Simulation summary

formula & space group & case & functional & remark & result & measured \\
\hline
MgZnGa2Al2O8 & Imm2 & neutral H interstitial, 28-atom cell, from the pure elements & LAK & doubtful: it includes the strain energy of another functional's geometry & energy of formation 3.10 eV & - \\
ordered Hf$_{0.5}$Ti$_{0.5}$N & P6$_{3}$/mmc & neutral titanium-on-hafnium antisite, calculated in a cell of 32 atoms & r2SCAN meta-GGA & - & mean outward NN displacement Δr around the defect -0.044 Å; largest displacement of a host atom 0.044 Å & - \\
YFeF$_{6}$ & - & atomically thin sheet & HSE06 hybrid DFT & - & ionization energy 10.33 eV & - \\
(10$\bar{1}$0)-oriented SrMg$_{2}$Ag$_{2}$Sn$_{2}$ surface & R$\bar{3}$m & 5.4 Å thick film & GGA-PBEsol & - & surface energy σ 0.83 J/m2 & - \\
(11$\bar{2}$0)-oriented Cd$_{4}$ZnS$_{4}$Te surface & R3m & 6.2 Å thick film & HSE06 hybrid DFT & - & calculated band-gap energy 2.49 eV & - \\
(10$\bar{1}$0)-oriented Ni$_{6}$Ge$_{2}$Si surface & P$\bar{6}$2m & 11.1 Å thick film & optPBE-vdW & - & density of states within about 0.2 eV of the Fermi energy 0.536 states/eV per atom & - \\
La$_{2}$AlGaO$_{6}$ & P2$_{1}$/c & - & mBEEF & doubtful & hole effective mass (harmonic mean over directions) 1.565 m_0 & - \\
(11$\bar{2}$0)-oriented GaAlSe$_{3}$ surface & R3c & 12.9 Å thick film & HSE06 hybrid DFT & doubtful: the cells may differ in a second way, such as a distortion that only some of them made, so their differences needn't come from the stated change & ionization energy 6.66 eV & - \\
BeCd$_{3}$Te$_{2}$Se$_{2}$ & Cmm2 & - & PET-MAD-S 1.6 (machine-learned potential) & - & average volume per atom 28.4 Å3/atom & - \\
Ac$_{2}$S$_{2}$Te & P$\bar{3}$m1 & - & TASK & - & hole effective mass (harmonic mean over directions) 0.608 m_0 & - \\
Ti$_{2}$Sn$_{3}$S$_{6}$Se$_{4}$ & P3m1 & arsenic dopant on a selenium site (site 1 of 4), substitution level 1/12 & r²SCAN+D3(BJ) & - & cell length a 3.618 Å; c 30.07 Å; ⟨d⟩ from the doped site to its 3 NNs 2.683 Å; change in average atomic volume -0.201 % & - \\
(001)-oriented HfCoAs surface & Pnma & 10.7 Å thick film & HSE06 hybrid DFT & - & density of states within about 0.2 eV of the Fermi energy 0.321 states/eV per atom & - \\
BaAl$_{4}$ & I4/mmm & potassium dopant on a barium site, dopant: K, 20% & DFT-LDA & - & density of states within about 0.4 eV of the Fermi energy 0.283 states/eV per atom & - \\
Sc$_{2}$InAl$_{2}$N$_{5}$ & I4mm & zirconium dopant on a scandium site (site 2 of 2), substitution level 1/10 & RS-DDH & doubtful & net magnetic moment of the simulation cell (spin only) 0.000 μ_B; highest spin magnetic moment among all atomic sites 0.000 μ_B & - \\
ZrPtSSe$_{3}$ & Cm & atomically thin sheet, 1 layer thick & sX-LDA & doubtful & electron affinity 5.08 eV & - \\
(100)-oriented ScCoFeGe$_{2}$ surface & I$\bar{4}$m2 & 3.9 Å thick film & HISS & - & density of states within about 0.2 eV of the Fermi energy 0.295 states/eV per atom; spin polarization near E$_{F}$ -18.44 %; highest spin magnetic moment among all atomic sites 3.052 μ_B & - \\
SnGe$_{6}$ & R$\bar{3}$m & neutral hydrogen in an interstitial position, calculated in a cell of 42 atoms & r2SCAN meta-GGA & - & largest displacement of a host atom 0.448 Å & - \\
(110)-oriented YLuS$_{3}$ surface & Cmcm & 3.6 Å thick film & HSE06 hybrid DFT & - & calculated E$_{g}$^dir 1.855 eV & - \\
MnS$_{2}$ & - & iron dopant on a manganese site in a sheet, dopant: Fe, 25% & r2SCAN meta-GGA & - & thickness between the outermost atoms 2.642 Å; ⟨d⟩ from the doped site to its 6 NNs 2.306 Å; per-atom area change ΔA/A$_{0}$ -1.881 % & - \\
alpha-CoC$_{4}$N$_{6}$ & - & - & HISS & - & calculated largest spacing between adjacent energy levels near the Fermi level 5.101 eV; calculated energy gap between occupied and unoccupied states 5.101 eV; highest spin magnetic moment among all atomic sites 0.901 μ_B & ordered moment 2.67 μB (for Co, neutron powder diffraction) \\
Y2SeSTe & Imm2 & - & GGA-PBEsol & - & average volume per atom 30.0 Å3/atom & - \\
(010)-oriented LaCrSe$_{3}$ surface & Pnma & 7.9 Å thick film & SOGGA & - & highest spin magnetic moment among all atomic sites 2.891 μ_B & - \\
Co$_{4}$InSn$_{4}$Pb$_{3}$ & Amm2 & - & HSE06 hybrid DFT & - & density of states within about 0.4 eV of the Fermi energy 0.398 states/eV per atom & - \\
Sc$_{2}$TiMnSi$_{2}$ & P$\bar{4}$m2 & neutral interstitial manganese, calculated in a cell of 24 atoms & GGA-PBEsol & doubtful & largest displacement of a host atom 0.254 Å & - \\
LiSr$_{2}$Fe$_{2}$N$_{3}$ & C2/c & - & GGA-PBEsol & - & cell length a 6.445 Å; b-axis lattice constant 11.16 Å; c 6.438 Å & - \\
(010)-oriented Hf$_{2}$Mo$_{3}$Si$_{4}$ surface & P2$_{1}$/c & 13.4 Å thick film & r2SCAN meta-GGA & - & density of states within about 0.2 eV of the Fermi energy 0.509 states/eV per atom & - \\
Ag3In & Pmmn & (001) surface, 10.2 Å film & r2SCAN meta-GGA & - & density of states within about 0.2 eV of the Fermi energy 0.279 states/eV per atom & - \\
(110)-oriented L21 MnRh$_{2}$Al surface & - & 6.3 Å thick film & r2SCAN meta-GGA & doubtful & spin polarization near E$_{F}$ 47.29 % & - \\
MnPd$_{14}$Cu & P4/mmm & zinc dopant on a palladium site (site 4 of 5), substitution level 1/28 & N12 & doubtful: it includes the strain energy of another functional's geometry & ΔE$_{sub}$ -1.24 eV & - \\
Ta$_{5}$Ru$_{6}$Cu & Immm & - & vdW-DF2 & doubtful: it includes the strain energy of another functional's geometry & formation energy -0.25 eV/atom & - \\
(0001)-oriented Mg$_{3}$YSc$_{3}$ surface & P6$_{3}$/m & 10.5 Å thick film & r2SCAN meta-GGA & - & surface energy σ 1.07 J/m2 & - \\
ThAsS & P4/nmm & - & HSE06 hybrid DFT & doubtful & density of states within about 0.4 eV of the Fermi energy 0.294 states/eV per atom & - \\